DFT results

crystal	space group	case	method	remark	result	measured
Sr2Pd4SnSb3	P-4m2	neutral Sb vacancy (5-fold site), 30-atom cell, from the pure elements	r²SCAN+D3(BJ)-ATM	-	defect formation enthalpy ΔHf 3.01 eV	-
Sc5Bi	Cmmm	(100) surface, 4.5 Å film	DFT-r2SCAN	-	computed Eg 0.00 eV	-
ScCo2Sn	P4/mmm	-	DFT-r2SCAN	-	density of electronic states g(E) within roughly 0.4 eV on either side of the Fermi level 0.326 states/eV per atom; spin polarization P close to the Fermi level 26.03 %; VRH shear modulus G 78.91 GPa; Young's modulus E in the Hill approximation 198.2 GPa; second-order elastic constant C11 244.6 GPa; second-order elastic constant C12 79.14 GPa	-
Zr5Te6	P-3m1	Te-site Cl (site 1 of 3), 1 in 18	DFT-PBEsol	-	density of electronic states g(E) within roughly 0.4 eV on either side of the Fermi level 0.606 states/eV per atom	-
BaAu3Si(100) surface	I4mm	4.7 Å film	DFT-r2SCAN	-	vacuum work function 3.31 eV	-
LiScNiSi	F-43m	Si-site P, 1 in 8	DFT-PBEsol	-	computed largest spacing between adjacent energy levels near the Fermi level 0.720 eV; computed E_gap (HOMO-LUMO) 0.000 eV	-
LaPdAg2In4	R-3m	-	vdW-DF3-opt1	-	computed Eg 0.00 eV	-
CdInGaSiAs4	I-4	-	PBEsol0	-	enthalpy of mixing ΔH_mix from the I-42m end members CdIn2SiAs4 and CdGa2SiAs4 -1.679 meV per atom	-
YRe4Si2(001) surface	P42/mnm	10.3 Å film	HSE12s	-	computed Eg 0.00 eV	-
NiCu2Si	I-4m2	neutral Cu vacancy (site 2 of 2), 32-atom cell	DFT-r2SCAN	-	mean radial displacement of the defect's first coordination shell (positive outward) -0.042 angstrom; maximum change in position of a host atom 0.104 angstrom	-
Zr2TiNb3N6	P3m1	neutral N vacancy (site 5 of 6), 48-atom cell	DFT-r2SCAN	-	mean radial displacement of the defect's first coordination shell (positive outward) 0.013 angstrom; maximum change in position of a host atom 0.118 angstrom	-
La6NSe3S2	C2/m	neutral S interstitial, 36-atom cell, from the pure elements	SCAN+rVV10	doubtful: it includes the strain energy of another functional's geometry	defect formation enthalpy ΔHf -2.91 eV	-
In2O3	R-3	(11-20) surface, 8.3 Å film	DFT (LDA)	doubtful: it includes the strain energy of another functional's geometry	surface energy 1.43 J m-2	-
BaAuZn2Ge	I4mm	Au-site Cd, 1 in 5	BEEF-vdW	-	substitution energy E_sub 0.76 eV	-
HfInSe2	R3m	neutral Hf vacancy, 28-atom cell, from the pure elements	PET-OMAD-S (machine-learned potential)	-	defect formation enthalpy ΔHf 2.54 eV	-
Cd2Zn2Hg2S5Te	P1	-	PET-OMat-S (machine-learned potential)	-	compression modulus 52 GPa	-
PbBiO2Cl	Cmcm	-	DFT-HSE06	-	volume 19.9 Å3/atom	volume 19.49 Å³/atom (diffraction)
Ag2Al2STe3	C2	Sb substituting for S, 1 in 6	AM05	doubtful: it includes the strain energy of another functional's geometry	substitution energy E_sub 2.05 eV	-
W3Ge	Pm-3n	-	vdW-DF2	-	density of electronic states g(E) within roughly 0.4 eV on either side of the Fermi level 0.479 states/eV per atom	-
NbFe8Al3	P3m1	neutral Fe vacancy (site 4 of 4), 36-atom cell	DFT-r2SCAN	-	density of electronic states g(E) within roughly 0.4 eV on either side of the Fermi level 0.637 states/eV per atom; spin polarization P close to the Fermi level -17.49 %; total spin magnetic moment of the cell 50.15 Bohr magnetons; maximum spin magnetic moment on a single atom 2.738 Bohr magnetons	-
KSeO4	P-1	-	DFT-r2SCAN	-	CBM effective mass 1.62 m_e	-
SrY2O4	Fd-3m	-	OFR2	-	volume 16.4 Å3/atom	SrY2O4 (Pnma): volume 14.58 Å³/atom (diffraction)
NaMg2AlS4(100) surface	I-42m	6.0 Å film	WC	doubtful: it includes the strain energy of another functional's geometry	surface energy 0.72 J m-2	-
Sc3RhGaAl2Sn2(010) surface	Amm2	12.0 Å film	r²SCAN+rVV10	-	surface energy 1.27 J m-2	-
Ga5P2As2Sb	Cm	-	DFT-r2SCAN	-	ΔEf -0.41 eV atom⁻¹	-
In6AlP5Sb2	R3m	-	DFT-r2SCAN	-	ΔEf -0.30 eV atom⁻¹	-
GaAl3N2As2	P3m1	-	MVS	-	density of electronic states g(E) within roughly 0.4 eV on either side of the Fermi level 0.077 states/eV per atom	-
BaRh2In5	-	(010) surface slab, about 8 Å thick (on the ordered crystal's own axes), with Mg for the outermost In	DFT-PBEsol	doubtful	density of electronic states g(E) within roughly 0.2 eV on either side of the Fermi level 0.638 states/eV per atom	-
La3PSe2(010) surface	C2/m	6.4 Å film	DFT-r2SCAN	-	nearest-neighbor distance averaged over all atoms 2.965 angstrom; vertical distance between the film's topmost and bottommost nuclei 4.356 angstrom; minimum interatomic distance 2.921 angstrom	-
WAs	Pnma	-	DFT-PBEsol	-	density of electronic states g(E) within roughly 0.4 eV on either side of the Fermi level 0.526 states/eV per atom	-
PdF5	C2/c	neutral F vacancy (site 2 of 3), 36-atom cell	rVV10	-	density of electronic states g(E) within roughly 0.4 eV on either side of the Fermi level 0.929 states/eV per atom	-
CdIn4Sb4Se	Cm	neutral Ar interstitial, 30-atom cell	PBE0	-	computed largest spacing between adjacent energy levels near the Fermi level 1.021 eV; computed E_gap (HOMO-LUMO) 1.021 eV	-